With HSE, we obtain for a (101) film of Ta4PtNi (about 8 Å thick, with Co for the outermost Ni) a calculated band gap of 0.00 eV.
With HSEsol, we obtain for a (112̄0)-oriented InZnRhSr surface (R3m) (6.6 Å thick film) a calculated band gap of 0.00 eV.
Calculations on a (112̄0)-oriented SnIn₂SrO₆ surface (R3̄) (8.3 Å thick film) with HSE yield a calculated band gap of 3.30 eV.
Calculations on Ga₄CuRh₃ (I4/mmm) with GGA-PBEsol yield a calculated band gap of 0.00 eV.
Calculations on a (0001)-oriented Mo₂W₃Ta₂ surface (R3̄m) (12.9 Å thick film) with r²SCAN+SOC yield a calculated band gap of 0.00 eV.
Calculations on a (110)-oriented Cu₂Ag surface (I4/mmm) (3.8 Å thick film) with HSE yield a calculated band gap of 0.00 eV.
Calculations on the (110) surface of LaTa2Ru3 (P4/mmm) (6.6 Å film) with HSE yield a calculated band gap of 0.00 eV.
With r²SCAN+SOC, we obtain for the (010) surface of Ca2PdCuAl4 (Amm2) (8.3 Å film) a calculated band gap of 0.00 eV.
Calculations on Li₂Pt₂La₄In₇Mg (P1) with HSE yield a calculated band gap of 0.00 eV.
Calculations on the (110) surface of LaN2 (Fm-3m) (4.1 Å film) with HSE yield a calculated band gap of 0.00 eV.
With LDA, we obtain for the (11-20) surface of Rh4Co (R-3m) (7.9 Å film) a calculated band gap of 0.00 eV.
Calculations on a (112̄0)-oriented SnPbMgSe₃ surface (P3m1) (4.1 Å thick film) with GW (G0W0@r²SCAN) yield a calculated band gap of 3.54 eV.
With HSE, we obtain for the (10-10) surface of Ca3AuIn3Ge2 (P-62m) (19.0 Å film) a calculated band gap of 0.00 eV.
With HSE, we obtain for a (110)-oriented Bi₂Ge₂O₇ surface (C2/m) (17.0 Å thick film) a calculated band gap of 3.43 eV.
With HSE06+D3(BJ), we obtain for an atomically thin sheet of AsP (C2/m) (N = 3 layers) a calculated band gap of 0.95 eV. As measured, bulk AsP (alloy, Cmce) has a band gap of 0.23 eV (FTIR absorption).
With HSE12, we obtain for RbCO (Fmmm) a calculated band gap of 3.76 eV.
With HSE, we obtain for a (100)-oriented Ru₂LaGeSi surface (I4mm) (6.3 Å thick film) a calculated band gap of 0.00 eV.
With DD-PBE0, we obtain for Mg2Cd2SeTe3 (Pm) a calculated band gap of 2.22 eV.
Calculations on a (010)-oriented W₂K₂O₇ surface (P2₁/c) (6.9 Å thick film) with HSE yield a calculated band gap of 3.78 eV.
With HSE03, we obtain for Ga₂Co₃ (P4/mmm) a calculated band gap of 0.00 eV.
Calculations on TiTa2Ge2 (P4/mbm) with HSEsol yield a calculated band gap of 0.00 eV.
With HSE, we obtain for Sc3CoCu2 (P4/mmm) a calculated band gap of 0.00 eV.
With HSE, we obtain for the (010) surface of K5H3F2 (C2/m) (5.8 Å film) a calculated band gap of 3.35 eV.
Calculations on the (11-20) surface of Al2BP2As (P3m1) (3.7 Å film) with HSE yield a calculated band gap of 2.39 eV.
Calculations on a (101) surface slab of Zn₃Au₂Ni (about 9 Å thick, orientation given in the ordered crystal's axes, with platinum in place of the outermost gold) with HSE yield a calculated band gap of 0.00 eV.
With LDA, we obtain for NiPt₂Fe₃ (P4/mmm) a calculated band gap of 0.00 eV.
With MS-B86bl, we obtain for Pt₂Rh₂TiScMg₂ (P4̄2m) a calculated band gap of 0.00 eV.
With LDA, we obtain for the (11-20) surface of InGa4N2As3 (R3m) (7.4 Å film) a calculated band gap of 1.01 eV.
With LDA, we obtain for an atomically thin sheet of AlInSe₃ (R3m) (1-layer slab) a calculated band gap of 0.78 eV.
Calculations on a (112̄0)-oriented AuMg₂Ba surface (R3m) (9.6 Å thick film) with r²SCAN+SOC yield a calculated band gap of 0.00 eV.
With HSE, we obtain for a (112̄0)-oriented AgCl surface (R3m) (6.3 Å thick film) a calculated band gap of 3.28 eV. In experiments on bulk AgCl (Fm-3m), the band gap is 3.0 eV.
Calculations on Al₂NbTa₂ (P4/mbm) with HSE yield a calculated band gap of 0.00 eV.